DFT results

| formula | symmetry | system | functional | remark | result | experiment |
|---|---|---|---|---|---|---|
| hexagonal ZnS | - | - | GW (G₀W₀@PBE) | - | theoretical band gap E_g 3.43 eV | band gap 3.91 eV (2H, 2 K, gap at Gamma) |
| InAsO4 | P3_121, trigonal | at the lattice parameters of InPO4 | DFT-PBEsol | - | theoretical band gap E_g 2.24 eV | - |
| PbSi3C | C2/m | - | DFT-r2SCAN | doubtful: it includes the strain energy of another functional's geometry | formation energy from the elements 0.37 eV/atom | - |
| InSb-I | - | - | DFT (LDA) | without LO-TO splitting | highest phonon wavenumber at q = 0 (without LO–TO splitting) 180 1/cm | highest zone-centre phonon 179.5 cm⁻¹ (300 K, THz-TDS and far-FTIR reflectivity) |
| InTe | P6_3/mmc, hexagonal | - | PBEsol+D3 | - | bulk elastic modulus 30 GPa | InTe (I4/mcm): bulk modulus 28.7 GPa (high-pressure diffraction) |
| ZrOS | P3m1, trigonal | - | rev-vdW-DF2 | - | lowest q = 0 optical phonon frequency ν_opt (minus sign if imaginary) 205.3 1/cm | - |
| CsLiTa2O6 | Fm-3m, cubic | - | DFT-PBE | doubtful: it includes the strain energy of another functional's geometry | formation energy from the elements -2.41 eV/atom | - |
| SiGe | R-3m, rhombohedral | - | DFT-PBEsol | - | D_calc 3.930 g/cc; avg. NN distance r_NN 2.373 Å; a-axis lattice constant 3.920 Å; cell length c 19.18 Å; average Ge-site bond length (4 nearest neighbors) 2.413 Å | - |